{"formula": "ordered In0.5Ga0.5P0.25Sb0.75", "sg": "P3m1", "xc": "DFT-PBEsol", "remark": "without LO-TO splitting", "highest optical phonon frequency at Γ [cm-1]": 305}
{"formula": "ordered In0.2Ga0.8P0.2As0.8", "sg": "R3m", "case": "-0.75% biaxial strain in the (0001) plane", "xc": "DFT-r2SCAN", "remark": "without LO-TO splitting", "highest optical phonon frequency at Γ [cm-1]": 364}
{"formula": "GaV2C", "sg": "R-3m", "xc": "DFT-PBEsol", "remark": "without LO-TO splitting", "highest optical phonon frequency at Γ [cm-1]": 732}
{"formula": "Zn2CaO3", "sg": "P6_3mc", "xc": "DFT-r2SCAN", "remark": "without LO-TO splitting", "highest optical phonon frequency at Γ [cm-1]": 619}
{"formula": "Al2In3N2P3", "sg": "R3m", "case": "-1.2% uniaxial strain along [1-100]", "xc": "DFT-PBEsol", "remark": "without LO-TO splitting", "highest optical phonon frequency at Γ [cm-1]": 685}
{"formula": "ZrO2", "sg": "P4_2/nmc", "case": "-2% biaxial strain in the (100) plane", "xc": "DFT-PBEsol", "remark": "without LO-TO splitting", "highest optical phonon frequency at Γ [cm-1]": 672, "experiment": "unstrained ZrO2 (tetragonal, P42/nmc): highest zone-centre phonon = 648 cm⁻¹ (powder, Raman spectroscopy)"}
{"formula": "CoMgGe", "sg": "P4/nmm", "case": "-0.75% biaxial strain in the (001) plane", "xc": "DFT-HSE06", "remark": "without LO-TO splitting", "highest optical phonon frequency at Γ [cm-1]": 316}
{"formula": "Be2Sn2PAs3", "sg": "C2", "case": "+1.5% biaxial strain in the (001) plane", "xc": "DFT-HSE06", "remark": "without LO-TO splitting", "highest optical phonon frequency at Γ [cm-1]": 528}
{"formula": "Ni2ZnCa2", "sg": "Immm", "xc": "DFT-r2SCAN", "remark": "without LO-TO splitting", "highest optical phonon frequency at Γ [cm-1]": 216}
{"formula": "WV2Ta3", "sg": "Cmmm", "case": "on the lattice of Ta3Nb2W", "xc": "DFT-HSE06", "remark": "without LO-TO splitting", "highest optical phonon frequency at Γ [cm-1]": 230}
{"formula": "K2MgC2O6", "sg": "R-3m", "xc": "DFT-r2SCAN", "remark": "without LO-TO splitting", "highest optical phonon frequency at Γ [cm-1]": 1446}
{"formula": "TaFeSr2O6", "sg": "Fm-3m", "xc": "DFT-HSE06", "remark": "not the ground state; without LO-TO splitting", "highest optical phonon frequency at Γ [cm-1]": 879}
{"formula": "Hf2MoAu", "sg": "P4/mmm", "xc": "DFT-r2SCAN", "remark": "without LO-TO splitting", "highest optical phonon frequency at Γ [cm-1]": 201}
{"formula": "ordered Hg0.25Zn0.75S0.75Se0.25", "sg": "R3m", "xc": "B3LYP", "remark": "without LO-TO splitting", "highest optical phonon frequency at Γ [cm-1]": 321}
{"formula": "Ge4SF6", "sg": "R3", "case": "at 1.5 GPa", "xc": "r2SCAN+D3(BJ)", "remark": "without LO-TO splitting", "highest optical phonon frequency at Γ [cm-1]": 512}
{"formula": "Sn3N4", "sg": "R-3m", "xc": "DFT-r2SCAN", "remark": "without LO-TO splitting", "highest optical phonon frequency at Γ [cm-1]": 656}
{"formula": "10H-SiC", "sg": "P3m1", "case": "+1% uniaxial strain along [0001]", "xc": "DFT-r2SCAN", "remark": "without LO-TO splitting", "highest optical phonon frequency at Γ [cm-1]": 948, "experiment": "unstrained SiC (3-layer polytype, F-43m): highest zone-centre phonon = 795 cm⁻¹ (Raman)"}
{"formula": "reidite (ZrSiO4)", "sg": "I41/a", "xc": "DFT (LDA)", "remark": "without LO-TO splitting", "highest optical phonon frequency at Γ [cm-1]": 891, "experiment": "highest zone-centre phonon = 887 cm⁻¹ (298 K, Raman)"}
{"formula": "ZnTlAsSe", "sg": "R3m", "xc": "DFT-r2SCAN", "remark": "without LO-TO splitting", "highest optical phonon frequency at Γ [cm-1]": 219}
{"formula": "PbSnZn2Sb4", "sg": "I-4", "case": "at 3 GPa", "xc": "DFT-r2SCAN", "remark": "without LO-TO splitting", "highest optical phonon frequency at Γ [cm-1]": 221}
{"formula": "IrNiCu", "sg": "I4mm", "xc": "DFT-HSE06", "remark": "without LO-TO splitting", "highest optical phonon frequency at Γ [cm-1]": 262}
{"formula": "CO2", "sg": "Pna2_1", "xc": "DFT-r2SCAN", "remark": "without LO-TO splitting", "highest optical phonon frequency at Γ [cm-1]": 1256, "experiment": "CO2 (alpha-CO2 (cubic), Pa-3): highest zone-centre phonon = 2344 cm⁻¹ (film, 65 K, infrared transmission spectroscopy)"}
{"formula": "PtNa2Se2", "sg": "Cmc2_1", "case": "+2.4% uniaxial strain along [010], other dimensions held", "xc": "PET-MAD-S 1.6 (machine-learned potential)", "remark": "without LO-TO splitting", "highest optical phonon frequency at Γ [cm-1]": 221}
{"formula": "In2GaScS6", "sg": "Pm", "xc": "DFT-PBEsol", "remark": "without LO-TO splitting", "highest optical phonon frequency at Γ [cm-1]": 399}
{"formula": "AgAl4", "sg": "R-3m", "xc": "DFT-r2SCAN", "remark": "without LO-TO splitting", "highest optical phonon frequency at Γ [cm-1]": 342}
{"formula": "NbMg4PN6", "sg": "Cm", "xc": "DFT-r2SCAN", "remark": "without LO-TO splitting", "highest optical phonon frequency at Γ [cm-1]": 926}
{"formula": "Pd4HfLu3", "sg": "Cm", "case": "-0.8% uniaxial strain along [001]", "xc": "DFT-r2SCAN", "remark": "without LO-TO splitting", "highest optical phonon frequency at Γ [cm-1]": 163}
{"formula": "MgNa2SiTe4", "sg": "I-42m", "xc": "DFT-HSE06", "remark": "without LO-TO splitting", "highest optical phonon frequency at Γ [cm-1]": 362}
{"formula": "RhBr3", "sg": "C2/m", "case": "at 1 GPa", "xc": "r2SCAN+D3(BJ)", "remark": "without LO-TO splitting", "highest optical phonon frequency at Γ [cm-1]": 260}
{"formula": "PtHfS2Se2", "sg": "P-3m1", "xc": "optB88-vdW", "remark": "without LO-TO splitting", "highest optical phonon frequency at Γ [cm-1]": 312}
{"formula": "MgPd5", "sg": "Cmmm", "case": "+1.2% biaxial strain in the (001) plane", "xc": "DFT-r2SCAN", "remark": "without LO-TO splitting", "highest optical phonon frequency at Γ [cm-1]": 256}
{"formula": "ordered AlTe0.75Se0.25At", "sg": "P1", "xc": "r2SCAN+D3(BJ)", "remark": "without LO-TO splitting", "highest optical phonon frequency at Γ [cm-1]": 392}